Calculations on L12 Pd3V with r²SCAN yield an atomic volume of 14.6 Å³ per atom. When Pd3V (I4/mmm) is measured, the volume is 14.34 Å³/atom (diffraction).
With r²SCAN, we obtain for enargite-type Cu3PS4 an electron effective mass m* of 0.78 m_e.
With r2SCAN+rVV10, we obtain for CrSmB4 (Pbam, #55) a shear modulus μ of 204 GPa and an E of 458 GPa.
With r²SCAN, we obtain for Zr3GaTe3 (P21/m, #11) a magnetic moment of 0.00 Bohr magnetons per atom.
With r2SCAN+rVV10, we obtain for the (10-17) surface of GeSb2Se4 (R3m) (remark: may be polar) a γ_surf of 0.40 J/m2.
Calculations on a (001)-oriented SiS2 surface (P42/nmc, #137) with r2SCAN+rVV10 yield an electron affinity (semilocal DFT) of 3.98 eV and a semi-local DFT ionization potential (IP) of 5.82 eV.
Calculations on a (101)-oriented Pt3Ge surface (I4/mcm, #140) with r²SCAN yield a ΔE_H* (r2SCAN) of -0.61 eV, a ΔE_O* (r2SCAN) of 1.24 eV and a r2SCAN-calculated ΔΔE_ads(H − O) of -1.86 eV.
Calculations on a (10-10)-oriented Pb3Zr5Si surface (P63/mcm, #193) with RPBE yield a RPBE adsorption energy of H of -0.80 eV.
Calculations on Ti2PSe2 (R-3m, #166) with r2SCAN+rVV10 yield a bulk modulus K of 54 GPa.
Calculations on Sb2Se3 (P21/c, #14) with r2SCAN+rVV10 yield a magnetic moment of 0.00 Bohr magnetons per atom.
Calculations on a (001)-oriented CdNi2Sr surface (Pmma, #51) (spin polarisation off) with GGA-PBEsol yield a work function φ of 3.23 eV.
With r²SCAN, we obtain for AlCa3As3 (Pnma, #62) a mass density of 3.59 g/cm^3, a ΔE vs. competing phases of -30 meV per atom and an E_coh of 3.90 eV/atom.
With the study of doping limits (r2SCAN, against HSE06's band edges), we obtain for ordered Mg0.25Zn0.75O (Pmn21, #31) a VBM-referenced Fermi energy at the hole-doping limit of 0.21 eV and a depth of the n-type pinning level below the bottom of the conduction band of -1.44 eV.
With HSE, we obtain for Cr7PdMn16O32 (P-1, #2) a heat of formation of -2.03 eV/atom.
Calculations on a (21-34)-oriented MoBa3O6 surface (R-3, #148) (against: CdTe) with band alignment in G0W0 (on r2SCAN's bands) yield a G0W0 ionization potential of 5.29 eV, an electron affinity χ at the G_0W_0 level of 1.15 eV, a G₀W₀ CBO vs. CdTe of 3.34 eV, a G0W0 hole injection barrier from CdTe of -1.00 eV and a G0W0 barrier min(Φ_e, Φ_h) for injection from CdTe of -1.00 eV.
With GGA-PBEsol, we obtain for NiTaGe (Pnma, #62) an atomic volume of 13.8 Å³ per atom.